PBE run on c-boron nitride finished: static dielectric constant = 7.0 [measured: static permittivity = 7.1 (300 K, infrared reflectivity)]
PBEsol run on anti-CdCl2-type dicesium oxide, (0001) biaxial strain, ε = +2.4% finished: static dielectric constant = 12.5
PBEsol run on tetragonal Al₄As₃P in P4̄m2, no. 115 finished: static dielectric constant = 11.3
PBE run on trigonal Al₂GaP₃ in P3m1, no. 156 finished: static dielectric constant = 11.2
PBEsol run on hexagonal Ge₃N₈Si₃ in P6̄, no. 174, -0.5% uniaxial deformation along [0001] finished: static dielectric constant = 9.2
PBE run on tetragonal lithium indate finished: static dielectric constant = 26.0
LDA run on trigonal AlGa₂P₃ in P3m1, no. 156 finished: static dielectric constant = 11.8
PBEsol run on InAlN2 in I-42d, +1.2% biaxial strain in the (001) plane (remark: doubtful) finished: static dielectric constant = 11.0